When rhombohedral SnNS₃ in R3̄, No. 148 (-2.4% strain applied along the [112̄0] axis) is calculated with vdW-DF-cx, the density of states within about 0.2 eV of the Fermi energy is 0.235 states/eV per atom.
When orthorhombic Ni₂Co₇ in Immm, No. 71 (in the unit cell of Ni₂Cu₇) is calculated with PBEsol, the density of states within about 0.2 eV of the Fermi energy is 1.145 states/eV per atom, the spin polarization around the Fermi energy is -72.03 % and the maximum atom-resolved spin moment is 1.746 Bohr magnetons.
We ran HSE06 on RuRhNiAg in Cmm2 and found that its density of states within about 0.2 eV of the Fermi energy is 0.737 states/eV per atom and its mean Fermi velocity ⟨v_F⟩ is 4.983 10⁵ m/s.
When orthorhombic PtCo₄Ni₃ in Pmm2, No. 25 is calculated with HSE06 (remark: doubtful: the cells may be in different spin or electronic states, so their differences needn't come from the stated change), the density of states within about 0.2 eV of the Fermi energy is 0.335 states/eV per atom, the spin polarization around the Fermi energy is -35.39 % and the maximum atom-resolved spin moment is 2.242 Bohr magnetons.
We ran r²SCAN on tetragonal Ga₅Bi₂AsSb₂ in I4̄m2, No. 119 and found that its density of states within about 0.2 eV of the Fermi energy is 0.018 states/eV per atom.
We ran mBEEF on monoclinic La₄PbAsTe₂ in P2/m, No. 10 and found that its density of states within about 0.2 eV of the Fermi energy is 0.367 states/eV per atom.
We ran HSE06 on monoclinic Zn₂LaAuTe₄ in P2/m, No. 10 (at 3 gigapascals) and found that its density of states within about 0.2 eV of the Fermi energy is 0.083 states/eV per atom.
We ran PBEsol on orthorhombic W₃Co₃Pt₂ in Pmm2, No. 25 and found that its density of states within about 0.2 eV of the Fermi energy is 1.009 states/eV per atom, its spin polarization around the Fermi energy is -34.89 % and its maximum atom-resolved spin moment is 1.639 Bohr magnetons.
We ran PBEsol+SOC on cubic Rh₃Co in Pm3̄m, No. 221 and found that its density of states within about 0.2 eV of the Fermi energy is 1.525 states/eV per atom, its maximum atom-resolved spin moment is 1.769 Bohr magnetons and its highest atom-resolved orbital moment m_L in absolute value is 0.085 Bohr magnetons.
When rhombohedral Zr₄C₃ in R3̄m, No. 166 is calculated with mBEEF, the density of states within about 0.2 eV of the Fermi energy is 0.336 states/eV per atom.
We ran PBEsol on tetragonal Ta₂Co₂Al in P4/mbm, No. 127 and found that its density of states within about 0.2 eV of the Fermi energy is 0.613 states/eV per atom.
When CrRuGa in P3m1 is calculated with PBEsol (remark: doubtful), the density of states within about 0.2 eV of the Fermi energy is 0.862 states/eV per atom, the spin polarization around the Fermi energy is -50.97 %, the isotropic shear modulus μ (Hill approximation) is 69.21 GPa, the Hill-averaged Young's modulus is 186.4 GPa, the elastic stiffness constant C11 is 324.8 GPa and the elastic stiffness constant C12 is 158.1 GPa.
When tetragonal Ni₅Al₄Ge in P4/mmm, No. 123 is calculated with WC, the density of states within about 0.2 eV of the Fermi energy is 0.396 states/eV per atom.
We ran SCAN+rVV10 on rhombohedral Ir₄B in R3̄m, No. 166 and found that its density of states within about 0.2 eV of the Fermi energy is 0.831 states/eV per atom.
When orthorhombic GeSi₆C in Amm2, No. 38 (-0.75% strain applied along the [001] axis) is calculated with optB86b-vdW, the density of states within about 0.2 eV of the Fermi energy is 0.095 states/eV per atom.
When PrRuSi in P4/nmm is calculated with PBEsol, the density of states within about 0.2 eV of the Fermi energy is 2.268 states/eV per atom, the spin polarization around the Fermi energy is 63.86 % and the maximum atom-resolved spin moment is 1.972 Bohr magnetons. In the lab, it shows an ordered moment of 2.67 μB (for Pr, by neutron diffraction).
When trigonal Cu₂Al₃ in P3̄m1, No. 164 (+2.4% strain applied along the [11̄00] axis) is calculated with HSE06, the density of states within about 0.2 eV of the Fermi energy is 0.198 states/eV per atom.
When trigonal CuAuAgSn₂ in P3m1, No. 156 is calculated with optB88-vdW (remark: doubtful: it relaxed to a cell whose proportions differ from the given one's by over 8%), the density of states within about 0.2 eV of the Fermi energy is 0.426 states/eV per atom.
We ran r²SCAN on tetragonal V₄AlSn in I422, No. 97 and found that its density of states within about 0.2 eV of the Fermi energy is 0.872 states/eV per atom, its isotropic shear modulus μ (Hill approximation) is 30.84 GPa, its Hill-averaged Young's modulus is 86.13 GPa, its elastic stiffness constant C11 is 177.1 GPa, its elastic stiffness constant C12 is 134.4 GPa and its elastic stiffness constant C13 is 85.55 GPa.
When Ce2CuRh5B2 in I4/mmm is calculated with r²SCAN, the density of states within about 0.2 eV of the Fermi energy is 1.772 states/eV per atom, the spin polarization around the Fermi energy is 66.22 % and the maximum atom-resolved spin moment is 0.307 Bohr magnetons.
When rhombohedral Ag₂Cu₃ in R3̄m, No. 166 is calculated with PBEsol, the density of states within about 0.2 eV of the Fermi energy is 0.292 states/eV per atom, the isotropic shear modulus μ (Hill approximation) is 40.42 GPa, the Hill-averaged Young's modulus is 110.7 GPa, the elastic stiffness constant C11 is 206.7 GPa, the elastic stiffness constant C12 is 114.8 GPa and the elastic stiffness constant C13 is 99.93 GPa.
We ran r²SCAN on tetragonal CaLaIr₄As₄ in P4/mmm, No. 123 (under biaxial strain of +1.5% in the (001) plane) and found that its density of states within about 0.2 eV of the Fermi energy is 0.475 states/eV per atom, its strain energy is 6.214 meV atom⁻¹ and its mean in-plane stress σ_∥ (positive = tensile) is 3.316 GPa.
We ran HSE06 on Y3PdNiCuSi3 in P-6 (-1.2% biaxial strain in the (0001) plane) and found that its density of states within about 0.2 eV of the Fermi energy is 0.231 states/eV per atom, its strain energy is 2.460 meV atom⁻¹ and its mean in-plane stress σ_∥ (positive = tensile) is -1.835 GPa.
When hexagonal CaIrO₃ in P6₃22, No. 182 is calculated with OFR2, the density of states within about 0.2 eV of the Fermi energy is 0.563 states/eV per atom.